First-principles data

Within LDA, CuPt-ordered InGaAs2 in R3m is found to have an atomic volume of 24.9 Å3/atom.
Within PBEsol, monoclinic ordered GaP0.5Sb0.25As0.25 in Cm, #8 is found to have an atomic volume of 22.7 Å3/atom.
cubic STO in Pm-3m, #221 (+1% biaxial strain in the (111) plane) was studied in RPBE, where its atomic volume equals 12.7 Å3/atom. In the lab, unstrained SrTiO3 (Pm-3m) shows a volume of 11.91 Å³/atom (diffraction).
Within PBEsol, rhombohedral lithium bismuth selenide LiBiSe3 in R-3c, #167 is found to have an atomic volume of 24.8 Å3/atom.
Within AM05, B11 TiCu is found to have an atomic volume of 13.7 Å3/atom. In experiments on it, the volume is 14.22 Å³/atom (diffraction).
orthorhombic zirconium titanium nitride Zr5TiN6 in Pmmm, #47 (-3% biaxial strain in the (001) plane) was studied in PET-OMat-S (machine-learned potential), where its atomic volume equals 11.3 Å3/atom.
Within PBEsol, orthorhombic ordered Sr0.5Ca0.5RuO3 in Imm2, #44 is found to have an atomic volume of 11.6 Å3/atom.
trigonal CuAl5 intermetallic in P-3m1, #164 was studied in optB86b-vdW, where its atomic volume equals 15.6 Å3/atom.
Within rev-vdW-DF2, Co2SSe in P4mm is found to have an atomic volume of 16.4 Å3/atom.
Within r²SCAN, tetragonal NiIn4 intermetallic in I4/mmm, #139 is found to have an atomic volume of 21.6 Å3/atom.
alpha-quartz silicon dioxide was studied in CHGNet 0.3.0 (machine-learned potential), where its atomic volume equals 13.8 Å3/atom. Experiment gives it a volume of 12.58 Å³/atom (diffraction).
delta′-dititanium nitride (+1.5% biaxial strain in the (001) plane) was studied in AM05, where its atomic volume equals 12.6 Å3/atom. As measured, unstrained Ti2N (I41/amd) has a volume of 12.58 Å³/atom (diffraction).
Within r²SCAN, orthorhombic Sn2CSi5 in Cmm2, #35 (-1% uniaxial strain along [100]) is found to have an atomic volume of 20.4 Å3/atom.
hexagonal manganese diboride (MnB2) in P6/mmm, #191 (-1.6% biaxial strain in the (0001) plane) was studied in PET-OMat-S (machine-learned potential), where its atomic volume equals 7.4 Å3/atom. Experimentally, unstrained MnB2 (P6/mmm) has a volume of 7.93 Å³/atom (diffraction).
Within PET-MAD-S 1.6+D3(BJ) (machine-learned potential), monoclinic AsSbSeTe2 in Cm, #8 is found to have an atomic volume of 28.6 Å3/atom.
Within PET-MAD-S 1.6 (machine-learned potential), trigonal ordered Cd0.5Zn0.5O in P3m1, #156 is found to have an atomic volume of 13.9 Å3/atom.
Within PBE, tetragonal praseodymium nickel antimonide PrNi2Sb2 in P4/nmm, #129 is found to have an atomic volume of 20.2 Å3/atom.
monoclinic thallium(I) carbonate (Tl2CO3) in C2/m, #12 (+3% biaxial strain in the (010) plane) was studied in r²SCAN, where its atomic volume equals 18.0 Å3/atom.
Within PBEsol, cubic titania (TiO2) in Fd-3m, #227 (-2.4% biaxial strain in the (001) plane) is found to have an atomic volume of 23.9 Å3/atom. In experiments on unstrained TiO2 (P42/mnm), the volume is 10.41 Å³/atom (diffraction).
Within rev-vdW-DF2, trigonal GeGa4Te7 in P-3m1, #164 (-2% uniaxial strain along [1-100]) is found to have an atomic volume of 26.8 Å3/atom.
Within LAK, rock-salt BaSe in Fm-3m (at 0.5 GPa) is found to have an atomic volume of 37.7 Å3/atom. Experimentally, BaSe (Fm-3m) at ambient pressure has a volume of 35.94 Å³/atom (diffraction).
rock-salt titanium monocarbide (at 10 GPa) was studied in PET-MAD-S 1.6 (machine-learned potential), where its atomic volume equals 9.9 Å3/atom. In experiments on TiC (Fm-3m) at ambient pressure, the volume is 10.13 Å³/atom (diffraction).
Within MACE-MPA-0 (machine-learned potential), CaCu5-type GdCo5 is found to have an atomic volume of 13.9 Å3/atom. In experiments on it, the volume is 14.16 Å³/atom (diffraction).
Ge3Sb4 in I-43d was studied in SevenNet-l3i5 (machine-learned potential), where its atomic volume equals 28.7 Å3/atom.